First-principles data

formula; symmetry; system; theory; remark; result; expt.
Al2InP2Sb; P3m1; (0001) in-plane biaxial strain of +3.6%; vdW-DF2; -; mean atomic volume 28.5 Å3/atom; -
B3GaAs4; P3m1; in the unit cell of B3GaP4; r2SCAN+D4; -; computed energy band gap 0.00 eV; -
CsKSe; F-43m; on the lattice of CsKS; PBEsol; -; computed direct gap Eg,dir 2.682 eV; -
MgSi2O5; Cmcm; -; SevenNet-l3i5 (machine-learned potential); -; mean atomic volume 9.8 Å3/atom; -
SnHgNa2S3Te; Cm; in the unit cell of Ag2HgSnS3Te; r2SCAN; without LO-TO splitting; ω_max(Γ) 366 cm⁻¹; -
Hf2N2Se; P-3m1; -; RPA@r2SCAN; -; formation energy from the elements -1.76 eV per atom; -
3R-MoSe2; R3m; (0001) in-plane biaxial strain of -1.2%; HSE06+D3(BJ); -; computed direct gap Eg,dir 2.072 eV; unstrained MoSe2 (P63/mmc): smallest direct gap = 1.47 eV (single crystal, optical absorption)
HfLi2K2Te4; C222; -; r2SCAN+D3(BJ)-ATM; -; "lowest optical phonon frequency at Γ (imaginary shown as negative) 35.39 cm⁻¹; average electronic part of the relative permittivity 4.569; long-wavelength refractive index n∞ averaged over polarisation directions 2.137"; -
In2ZnAl3; P4/mmm; -; HSE06; -; computed energy band gap 0.00 eV; -
GaN; -; +2.4% uniaxial deformation along [1-100], cell otherwise fixed; PBEsol+D3; -; computed energy band gap 1.76 eV; unstrained GaN (hexagonal, P63mc): band gap = 3.44 eV (298 K)
Ba2SrCu6Ga3; C2/m; -; LDA; doubtful; density of states within about 0.4 eV of the Fermi energy 0.574 states/eV per atom; -
ZnNiPtTi; I-4m2; -; HSE06; without LO-TO splitting; ω_max(Γ) 278 cm⁻¹; -
Zn2Mg2STe2Se; Pm; -; r2SCAN+SOC; -; formation energy from the elements -0.95 eV per atom; -
WVO5; P4/n; -; rVV10; -; "c44 27.59 GPa; highest Γ-point phonon frequency of the simulation cell 953.2 cm⁻¹; largest on-site spin moment 0.686 μ_B; Hill-averaged Poisson ratio 0.136"; -
bcc Ta; -; (111) in-plane biaxial strain of -1.5%; EAM (force field); -; "strain energy per atom 7.969 meV per atom; average in-plane stress (tensile positive) -4.720 GPa"; -
Ni2PdS4; Cmmm; at 6 GPa; r2SCAN; -; computed energy band gap 0.00 eV; -
Ca3BeN2O; P4/mmm; -; LDA; -; mean atomic volume 13.6 Å3/atom; -
Pb3Au6Nb2Ta; Cmmm; -; HSE06; -; mean atomic volume 20.3 Å3/atom; -
Ga2BaO4; Ama2; -; PBEsol; -; effective mass of electrons 0.36 mₑ; -
2H-SnS2; P-3m1; -1% uniaxial strain along [1-100]; r2SCAN+D3(BJ); -; mean atomic volume 22.9 Å3/atom; -
Sb2AsSe; C2/m; -; r2SCAN; -; mean atomic volume 25.4 Å3/atom; -
Pd3CaB; P4mm; -; HSE06; without LO-TO splitting; ω_max(Γ) 482 cm⁻¹; -
tau-AlMn; P4/mmm; -; PBEsol; -; magnetic moment 1.13 μB/atom; -
Cu4AgNb; F-43m; in the unit cell of NbRuCu4; HSE06; -; lowest optical phonon frequency at Γ (imaginary shown as negative) 104.1 cm⁻¹; -
Mg2Hg3Se3Te2; R3m; +3% biaxial strain in the (0001) plane, other dimensions held; PET-OMAD-S+D3(BJ) (machine-learned potential); -; "strain energy per atom 16.71 meV per atom; average in-plane stress (tensile positive) 2.880 GPa"; -
Al4Ni2TaTi; Pmm2; -1% axial strain in the [001] direction; HSE03+SOC; -; mean atomic volume 14.3 Å3/atom; -
SnGa2S; I-42d; -; HSEsol+SOC; -; mean atomic volume 24.3 Å3/atom; -
YCu3Al2; P6/mmm; -; PBEsol; -; formation energy from the elements -0.36 eV per atom; -
OsKF6; R-3; -; SevenNet-0 (machine-learned potential); without LO-TO splitting; ω_max(Γ) 612 cm⁻¹; -
Al3NiCoRu; P4mm; (001) in-plane biaxial strain of -1%; r2SCAN; -; "strain energy per atom 2.683 meV per atom; average in-plane stress (tensile positive) -3.620 GPa"; -
In2ZnZr; P4/mmm; at a pressure of 1.5 GPa; HSE06; -; mean atomic volume 19.8 Å3/atom; -
WNa3O3F3; R3; -1.2% axial strain in the [0001] direction; AM05; -; "strain energy per atom 0.323 meV per atom; uniaxial stress (tension positive) -0.623 GPa"; -